Computed values

In the lab, CaMoO4 (I41/a) shows a band gap of 4.76 eV (single crystal, optical absorption edge). scheelite-type CaMoO4 in I41/a (on the r2SCAN structure) was studied in DFT-HSE06, where its calculated band-gap energy equals 4.88 eV.
Measurements on SrB6 (Pm-3m) find a band gap of 1.0 eV (cubic hexaboride (CaB6 type), 20 K, ARPES). SrB6 in Pm-3m was studied in revTPSS, where its calculated band-gap energy equals 0.00 eV.
As measured, HgIn2Te4 (I-4) has a band gap of 0.86 eV. Within DFT-HSE06, defect chalcopyrite HgIn2Te4 (on the r2SCAN+rVV10 structure) is found to have a calculated band-gap energy of 1.30 eV.
In experiments on SrSe (Fm-3m), the band gap is 3.81 eV (single crystal, optical spectra). rocksalt SrSe in Fm-3m (on the r2SCAN+rVV10 structure) was studied in G₀W₀@r2SCAN, where its calculated band-gap energy equals 3.97 eV.